Calculated properties

With rVV10, we obtain for C2H8ClN5O [P-1] a volume of 9.5 Å³/atom. Experimentally, it has a volume of 9.67 Å³/atom (120 K, diffraction).